Simulation summary

When Hf2BiPrO7 [Ima2, No. 46] is calculated with r2SCAN meta-GGA, the average volume per atom is 14.3 Å3/atom.
When Lu3GeS2 [Immm, No. 71] is calculated with r2SCAN meta-GGA, the magnetic moment is 0.00 Bohr magnetons per atom.
When Sc3Si2B4 [P-62m, No. 189] (spin-orbit: if heavy) is calculated with r2SCAN meta-GGA, the ρph(300 K) along the best-conducting direction (r2SCAN, SOC-corrected where applicable) is 9.26 uOhm cm, the resistivity anisotropy ρ_max/ρ_min (r2SCAN, with any spin-orbit correction) is 1.51, the resistivity due to phonon scattering at 77 K, calculated with Ziman's formula is 0.45 uOhm cm, the relative increase in electron-phonon resistivity with temperature at 300 K in r²SCAN (spin-orbit correction included, if any) is 0.482 % per K, the Drude relaxation time at 300 K (r2SCAN, with any spin-orbit correction) is 24.3 fs and the unscreened plasma frequency (r2SCAN, spin-orbit corrected where applicable) is 4.39 eV.
When LaSr2O3 [Immm, No. 71] is calculated with r2SCAN+rVV10, the plasma energy (minimum over polarisation directions) is 4.22 eV, the ratio of the second-largest to the largest principal plasma energy is 0.99, the integrated solar absorptance A_sol of an optically flat surface is 43 %, the visible light transmittance of a film 10 nm thick is 92 %, the −ε1/ε2 at 633 nm is 1.26 and the reflectance at 633 nm is 50 %.
When HgAg2SiTe4 [I-4, No. 82] (temperature: 600, carriers: holes, doping: 19) is calculated with AMSET, without screening, in r2SCAN with spin-orbit coupling, the hole mobility at 600 K (AMSET) is 21 cm2/V·s, the AMSET thermopower at 600 K for 10¹⁹ cm⁻³ hole doping is 394 μV K⁻¹ and the peak thermoelectric power factor (PF) for holes calculated with AMSET at 600 K is 12.5 μW/(cm K²).
In the lab, NaErO2 (R-3m) shows a volume of 13.72 Å³/atom (diffraction). We ran r2SCAN meta-GGA on NaErO2 [R-3m] and found that its average volume per atom is 13.4 Å3/atom.
We ran G0W0 from r2SCAN on zirconium sesquioxide (Zr2O3) [P-4m2, No. 115] and found that its Fermi-level band narrowing in r2SCAN-based single-shot GW is -7 %, its G0W0 occupied bandwidth (r2SCAN starting point) is 3.12 eV and its G0W0 quasiparticle weight at the Fermi level (r2SCAN starting point) is 0.67.
When CuAgSb2Se4 [P2_1/c, No. 14] is calculated with r2SCAN meta-GGA, the bulk elastic modulus is 38 GPa.
We ran r2SCAN meta-GGA on Ti5MgN6 [C2/m, No. 12] and found that its heat of formation is -1.83 eV/atom.
We ran r2SCAN+rVV10 on SbAsTe2S [P3m1, No. 156] and found that its average volume per atom is 27.9 Å3/atom.
We ran r2SCAN meta-GGA on La3Ge4Si2N11 [P4bm, No. 100] and found that its bulk elastic modulus is 129 GPa.
When Mo5Si3Te3Se7S6 [Pm, No. 6] is calculated with HSE06 hybrid DFT, the calculated minimum direct energy gap is 1.77 eV and the bandgap calculated with spin–orbit coupling (SOC) is 1.60 eV.
When AuAgSb2Te2 [Cc, No. 9] is calculated with HSE06 hybrid DFT, the calculated band gap Eg is 0.64 eV.
We ran r2SCAN meta-GGA on BiSb3 [R-3m] and found that its shear modulus μ is 21 GPa and its modulus of elasticity in tension is 51 GPa.
We ran r2SCAN meta-GGA on Ni14O15 [I4/m] and found that its bulk elastic modulus is 208 GPa.
Measurements on HfSiO4 (I41/amd) find a thermal conductivity of 11 W/(m K) (polycrystal, 295 K). We ran Boltzmann equation in PET-MAD, on a structure that the potential relaxed and DFT didn't on HfSiO4 [I41/amd] (temperature: 300) and found that its relative weight of the Wigner coherence term in κ_lat at 300 K (BTE with an ML interatomic potential) is 1.86 %, its four-phonon scattering fraction for heat-carrying phonons at 300 K (BTE, MLIP) is 3.4 %, its κ-weighted median phonon MFP (MLIP, BTE, 300 K) is 88.4 nm, its κ_lat (a axis, 300 K, MLIP-BTE) is 18.73 W/(m K), its b-axis lattice thermal conductivity at 300 K (machine-learned interatomic potential, phonon BTE) is 18.73 W/(m K) and its c-axis κ_lat at 300 K from Boltzmann transport with a machine-learned force field is 26.77 W/(m K).
When PtHfSi [F-43m, No. 216] is calculated with HSE06 hybrid DFT, the calculated band gap Eg is 1.69 eV.
When GaScMgS4 [Pnma, No. 62] (spin-paired calculation) is calculated with r2SCAN meta-GGA, the heat of formation is -1.57 eV/atom.
When Ga2InOs [P-42_1m, No. 113] (temperature: 300, bands: hse06, carriers: holes, doping: 19) is calculated with AMSET without the carriers' screening of phonons (r2SCAN's bands fitted to HSE06's, with spin-orbit coupling), the hole mobility at 300 K (AMSET) is 89 cm2/V·s, the μh (AMSET, 300 K, second-best axis) is 69 cm2/V·s, the POP share of the total hole scattering rate at 300 K (pure crystal) is 99 %, the polar optical phonon scattering rate of holes in the pure crystal at 300 K is 32.4 per ps, the hole drift mobility μ computed using AMSET at a carrier density of 10¹⁹ cm⁻³ and 300 K is 70 cm2/V·s and the AMSET-predicted p-type electrical conductivity at a carrier density of 10¹⁹ cm⁻³ and T = 300 K is 112 S/cm.
When NiRe3 [P6_3/mmc, No. 194] is calculated with r2SCAN, with independent particles, the 193 nm k value of the film is 2.88, the n (film, λ = 193 nm) is 1.21 and the absorber thickness for OD = 3 at λ = 193 nm is 38 nm.
When Cs4HgCdSn2 [P42/m] is calculated with an optimally tuned hybrid with spin-orbit coupling, the calculated band gap Eg is 1.01 eV.
When LiAgIn2S4 [I-4] is calculated with Meep, on r2SCAN+rVV10 with the gap of HSE06, the polarization extinction ratio (PER) of the wire grid at 193 nm is 37.1 dB and the transmittance of the wire-grid polariser at a wavelength of 193 nm is 23 %.
When V2O5 (Pmmn) is measured, the density is 3.357 g/cm³. When V2O5 (orthorhombic, Pmmn) is measured, the cohesive energy is 3802 kJ/mol (atomization energy at 0 K). We ran r2SCAN meta-GGA on V2O5 [P4/nmm] and found that its density ρ is 3.37 g cm⁻³, its E_hull (compound itself excluded from the hull) is 32 meV atom⁻¹ and its cohesive energy is 5.81 eV/atom.
When Mg4B6O13 [I-43m, No. 217] is calculated with r2SCAN meta-GGA, the heat of formation is -2.77 eV/atom.